DFT results

compound & symmetry & system & expt. & method & remark & cell volume per atom [Å³ per atom] \\
\hline
hexagonal ScHf$_2$B$_6$ & P6/mmm & - & - & GGA-PBEsol & - & 9.7 \\
monoclinic GaBiS$_2$ & P2/c & - & - & PET-OMat-S (machine-learned potential) & - & 23.3 \\
rhombohedral BaPdCuGa & R3m & - & - & GGA-PBEsol & - & 22.6 \\
tetragonal GaAl$_4$As$_4$Sb & I$\bar{4}$m2 & - & - & GGA-PBEsol & - & 24.1 \\
orthorhombic HfZr$_3$Pd$_8$ & Immm & - & - & PET-OMAD-S (machine-learned potential) & - & 16.7 \\
rhombohedral HfSn$_3$S$_6$Se$_2$ & R$\bar{3}$m & - & - & PET-MAD-S 1.6 (machine-learned potential) & - & 24.4 \\
tetragonal Cs$_2$SrF$_4$ & I4/mmm & +0.5% biaxial strain in the (001) plane & - & GGA-PBEsol & - & 23.6 \\
orthorhombic Ta$_3$Mo$_5$ & Fmmm & - & - & BEEF-vdW & - & 16.7 \\
orthorhombic ReNiB$_2$ & Amm2 & - & - & HSEsol & - & 8.8 \\
rhombohedral Al$_6$Si$_5$ & R$\bar{3}$c & - & - & HSE & - & 19.1 \\
β1-Cu3Al & Fm-3m & +1% biaxial strain in the (111) plane & - & GGA-PBEsol & - & 12.2 \\
monoclinic TiSiN$_2$O & Cc & - & - & GGA-PBEsol & - & 14.1 \\
trigonal ScIn$_2$N$_3$ & P$\bar{3}$m1 & -0.5% biaxial strain in the (0001) plane & - & MS2 & - & 12.1 \\
Zr4Ag3AuZn4 & Imm2 & - & - & GGA-PBEsol & - & 17.2 \\
cesium silver antimony chloride double perovskite & Fm$\bar{3}$m & - & volume = 30.32 Å³/atom (213 K, diffraction) & r²SCAN & - & 30.6 \\
ZrSe2 & R-3m & +0.75% biaxial strain in the (0001) plane & - & HSE06+D3 & - & 27.0 \\
orthorhombic ScCo$_2$In & Cmmm & - & - & HSE & - & 14.5 \\
Cs2LiAg3Cl4I2 & P1 & - & - & GGA-PBEsol & - & 31.6 \\
CdZn3Se4 & R3m & - & - & GGA-PBEsol & - & 23.7 \\
tetragonal BeCu$_2$ & I4/mmm & - & - & GGA-PBEsol & - & 10.1 \\
rhombohedral Sn$_2$Ge$_2$SSe$_3$ & R3m & - & - & revTPSS & doubtful: it relaxed to a cell whose proportions differ from the given one's by over 8% & 24.0 \\
SrMg2P2 & I4/mmm & - & - & r²SCAN & - & 22.6 \\
Heusler VNi$_2$Al & - & - & - & LAK & - & 12.3 \\
hexagonal dicobalt silicide (Co$_2$Si) & P6$_3$/mmc & - & Co2Si (Pnma): volume = 10.89 Å³/atom (diffraction) & DFT-LDA & - & 10.1 \\